LiCr3O8 (space group Pnnm), ε_[001] = +1%, uniaxial by r2SCAN meta-GGA (remark: not the ground state) => maximum first-shell Cr–neighbour separation r_max 1.974 Å, average strain perpendicular to the loading direction -0.383 %
zirconium dioxide (space group Pca21) by PET-OMAD-S (machine-learned potential) (remark: without LO-TO splitting) => top zone-centre optical mode 699 1/cm [experiment: ZrO2 (monoclinic, P21/c): highest zone-centre phonon 757 cm⁻¹ (highest Raman-active mode, Raman spectroscopy)]
LuCoGa5 (space group P4/mmm), ε_[001] = -1%, uniaxial by DFT (PBEsol) => electronic density of states near the Fermi level (within about 0.2 eV) 0.299 states/eV per atom
β′-AgZn (space group Pm-3m) by DFT-LDA => atomic volume 14.5 A^3/atom [experiment: volume 15.72 Å³/atom (diffraction)]
Ca2FeTeO6 (space group Fm-3m) by DFT (PBEsol) => formation energy per atom -1.91 eV atom⁻¹
ZnI2O6 (space group P21), -0.75% biaxial strain in the (001) plane by PET-MAD-S 1.6 (machine-learned potential) => atomic volume 14.4 A^3/atom
Ge5Si3 (space group P3m1), +0.8% uniaxial strain along [1-100] by PBE0 (remark: doubtful: the step to a band edge, which was taken from another method's bands, may not hold here) => computed energy band gap 1.59 eV
Zr2TiMoSi8 (space group P2), ε_[100] = +1%, uniaxial by DFT (PBE) => a 6.143 Å, lattice constant b 4.911 Å, cell parameter along the c axis 6.079 Å, theoretical density 4.992 g/cm³, mean nearest-neighbor separation 2.570 Å, shortest bond length from Si to its first coordination sphere 2.523 Å
Bi3SbTe6, sheet by DFT (PBEsol) => a 4.314 Å, lattice constant b 7.493 Å, mean nearest-neighbor separation 3.043 Å, height difference Δz between the highest and lowest atoms 7.489 Å, shortest bond length from Sb to its first coordination sphere 2.952 Å, maximum first-shell Sb–neighbour separation r_max 3.190 Å
Cu2InAlO4 (space group P-3m1) by PBE+U => atomic volume 12.3 A^3/atom
ordered W0.5Mo0.5Al5 (space group P312), ε_[1-100] = +0.75%, uniaxial by PET-OMat-S (machine-learned potential) => atomic volume 15.5 A^3/atom
ScInAl2O6 (space group R3) by HSEsol => computed energy band gap 5.10 eV
ordered In0.5Ga0.5Se, sheet by DFT-LDA (remark: doubtful) => ionisation energy 6.22 eV
WMoS4 (space group P-6m2), +2% biaxial strain in the (0001) plane, other dimensions held by GFN1-xTB (tight binding) (remark: doubtful: it relaxed to a cell whose proportions differ from the given one's by over 8%; without LO-TO splitting) => top zone-centre optical mode 430 1/cm
V4HfCN4 (space group R3m) by r2SCAN meta-GGA => atomic volume 9.3 A^3/atom
Al6Sb5As (space group Pm) by PET-OMAD-S (machine-learned potential) (remark: without LO-TO splitting) => top zone-centre optical mode 342 1/cm
Zr3Ge3N8 (space group R3) by PET-OMat-S (machine-learned potential) => single-crystal elastic constant C44 61.37 GPa, Poisson's ratio (Hill) 0.305, vL (polycrystal) 5.860 km s⁻¹, vt (polycrystal) 3.107 km s⁻¹, Debye temperature from elastic constants 436.6 K
Pd4Ag5Sn3 (space group P3m1) by MACE-MPA-0 (machine-learned potential) => formation energy per atom -0.22 eV atom⁻¹
Bi2Sb2Se3Te3 (space group Cm), under 3 GPa by PET-MAD-S 1.6+D3(BJ) (machine-learned potential) => lowest zone-center optical phonon frequency (negative if imaginary) 35.73 1/cm
BaSrTiZrO6 (space group F-43m), -2.4% biaxial strain in (001), no Poisson relaxation by CHGNet 0.3.0 (machine-learned potential) => strain energy per atom 19.61 meV/atom, avg. in-plane stress (+ = tension) -10.21 GPa
manganese selenide (space group P63/mmc), +2.4% isotropic strain within the (11-20) plane by RPBE (remark: not the ground state) => magnetic moment per atom 2.05 μB/atom
CSi5N8 (space group R-3m) by HSE06 hybrid DFT => computed energy band gap 0.72 eV
TaSi4C3Ge2 (space group P3m1), under 1 GPa by rVV10 => change in cell volume -1.077 %
Re3MoO12 (space group P4/mmm) by r2SCAN meta-GGA => theoretical density 6.632 g/cm³, mean nearest-neighbor separation 1.866 Å, a 5.312 Å, cell parameter along the c axis 7.511 Å, mean distance between the rhenium site and the 5 closest atoms 1.869 Å